Calculated properties

(110) intermetallic CoPt2Ni surface (space group Pmmm, no. 47), 4.3 Å thick layer by GGA-PBE (remark: doubtful: it includes the strain energy of another functional's geometry) → E_surf 1.65 J/m^2
Pd3Bi2Se2 (space group C2/m) by LDA → calculated energy gap 0.00 eV; vs experiment: band gap 0 eV (a metal, no gap)